{"formula": "AlPO4 (aluminum orthophosphate)", "sg": "Cc, monoclinic", "xc": "DFT-PBE", "E_f [eV/atom]": -2.63, "experiment": "AlPO4 (phase not stated): formation enthalpy -1733.8 kJ/mol (single crystal, 298 K)"}
{"formula": "B5PSe2S2", "sg": "P3m1, trigonal", "xc": "DFT-HSE06", "theoretical direct gap Eg^dir [eV]": 3.30}
{"formula": "GdAg2Ge2", "sg": "I4/mmm, tetragonal", "xc": "DFT-r2SCAN", "E_f [eV/atom]": -0.39}
{"formula": "FeBrF", "sg": "Cm", "xc": "r2SCAN+rVV10", "mass density [g/cm³]": 4.50, "decomposition energy ΔEd (compound minus competing phases) [meV atom⁻¹]": 162, "atomization energy per atom [eV/atom]": 3.81}
{"formula": "KLu(SO4)2", "sg": "R-3, rhombohedral", "xc": "DFT-r2SCAN", "mass density [g/cm³]": 3.97, "decomposition energy ΔEd (compound minus competing phases) [meV atom⁻¹]": -13, "atomization energy per atom [eV/atom]": 5.05}
{"formula": "NiMn(CO3)2", "sg": "R-3, rhombohedral", "xc": "r2SCAN+U", "max. atomic moment [Bohr magnetons]": 4.31, "μ0M [T]": 0.36, "E(lowest non-FM order) − E(FM) [meV per magnetic atom]": -10}
{"formula": "RhIrTe4", "sg": "Pmn21", "xc": "DFT-r2SCAN", "first-step gravimetric O2 capacity [%]": 11.9}
{"formula": "Cr2CF2", "sg": "P-3m1, trigonal", "xc": "r2SCAN+rVV10", "mass density [g/cm³]": 4.85, "decomposition energy ΔEd (compound minus competing phases) [meV atom⁻¹]": 58, "atomization energy per atom [eV/atom]": 5.03}
{"formula": "hexagonal barium vanadium trisulfide", "sg": "P6_3/mmc, hexagonal", "xc": "DFT-PBE", "mass density [g/cm³]": 4.22, "decomposition energy ΔEd (compound minus competing phases) [meV atom⁻¹]": 14, "atomization energy per atom [eV/atom]": 4.68, "DOS at EF [per eV per atom]": 0.77, "experiment": "density 4.28 g/cm³ (hexagonal, X-ray diffraction)"}
{"formula": "CaMgTe2", "sg": "P4/nmm, tetragonal", "xc": "r2SCAN+rVV10", "atomic volume [Å^3/atom]": 29.1}
{"formula": "Na2PtAs2", "sg": "Cmcm, orthorhombic", "xc": "DFT-PBE", "total magnetic moment per atom [μB per atom]": 0.00}
{"formula": "LiAsF6 (lithium hexafluoroarsenate(V))", "sg": "Fm-3m, cubic", "xc": "DFT-r2SCAN", "theoretical band gap [eV]": 6.44}
{"formula": "CrThN3", "sg": "P4mm", "xc": "DFT-r2SCAN", "total magnetic moment per atom [μB per atom]": 0.00}
{"formula": "Li2FeGaO4", "sg": "Pc, monoclinic", "xc": "r2SCAN+U", "mass density [g/cm³]": 3.86}
{"formula": "Na2NiTe2", "sg": "C2/m, monoclinic", "xc": "r2SCAN+rVV10", "E_f [eV/atom]": -0.64}
{"formula": "Ra2PbPoO6", "sg": "C2/m, monoclinic", "xc": "DFT-HSE06", "theoretical band gap [eV]": 0.68}
{"formula": "CsNaMgI4", "sg": "I-4, tetragonal", "xc": "DFT-r2SCAN", "mass density [g/cm³]": 3.42, "atomization energy per atom [eV/atom]": 2.66}
{"formula": "LaMnO3", "sg": "Imma", "xc": "DFT-r2SCAN", "mass density [g/cm³]": 6.71, "atomization energy per atom [eV/atom]": 6.15, "DOS at EF [per eV per atom]": 0.10, "experiment": "LaMnO3 (perovskite, Pnma): cohesive energy 6.084 eV per atom; LaMnO3 (phase not stated): density 6600 kg/m³ (298 K, theoretical density from lattice constants)"}
{"formula": "CdCr2Te4", "sg": "Fd-3m, cubic", "xc": "r2SCANh", "mass density [g/cm³]": 6.07}
{"formula": "Be7P2N8", "sg": "F-43m", "xc": "DFT-PBE", "rigidity modulus [GPa]": 197, "elastic modulus (E) [GPa]": 464}
{"formula": "AlCrF5", "sg": "C2/c", "xc": "DFT-PBE", "max. atomic moment [Bohr magnetons]": 3.03, "μ0M [T]": 0.52, "E(lowest non-FM order) − E(FM) [meV per magnetic atom]": 1}
{"formula": "TlLuO2", "sg": "R-3m", "xc": "DFT-r2SCAN", "total magnetic moment per atom [μB per atom]": 0.00}
{"formula": "ErMgF5", "sg": "Immm", "xc": "DFT-r2SCAN", "mass density [g/cm³]": 6.03, "decomposition energy ΔEd (compound minus competing phases) [meV atom⁻¹]": 55}
{"formula": "SrSiN2", "sg": "I-42d, tetragonal", "xc": "DFT-HSE06", "theoretical band gap [eV]": 4.66, "experiment": "SrSiN2 (P21/c): band gap 4.2 eV (powder, diffuse reflectance)"}
{"formula": "CrI2 (chromous iodide)", "sg": "C2/m, monoclinic", "xc": "PBEsol+DMFT at 600 K", "proportion of states on the magnetic ions at the poorer edge of the DMFT band gap, defined as 0 if the gap is absent or set by a broad band [%]": 56, "mean long-time local moment on chromium in dynamical mean-field theory [Bohr magnetons]": 4.1}
{"formula": "TaSe2 (tantalum(IV) selenide)", "sg": "P6_3/mmc, hexagonal", "xc": "vdW-DF-cx", "mass density [g/cm³]": 8.84, "DOS at EF [per eV per atom]": 0.84, "experiment": "density 8.66 g/cm³ (2H)"}
{"formula": "Li6AsF3", "sg": "P-3, trigonal", "xc": "DFT-r2SCAN", "atomic volume [Å^3/atom]": 11.8}
{"formula": "Li3MgCo4O8", "sg": "R-3m, rhombohedral", "xc": "r2SCAN+U", "remark": "the magnetic order is undecided", "total magnetic moment per atom [μB per atom]": 0.19}
{"formula": "Li3TaSe4", "sg": "P-43m, cubic", "xc": "an optimally tuned hybrid (PBE-based)", "optimally tuned short-range exact-exchange fraction [%]": 35.1, "WF spread Ω for the orbital used to tune the hybrid [Å²]": 2.38}
{"formula": "Cs3LaBi2", "sg": "Ibam, orthorhombic", "xc": "r2SCAN+rVV10", "E_f [eV/atom]": -0.73}
{"formula": "MnMoN2", "sg": "Pbcm, orthorhombic", "xc": "DFT-r2SCAN", "mass density [g/cm³]": 7.39, "atomization energy per atom [eV/atom]": 5.24}
{"formula": "NaBaInP2", "sg": "P21/c", "xc": "DFT-PBE", "atomic volume [Å^3/atom]": 27.5}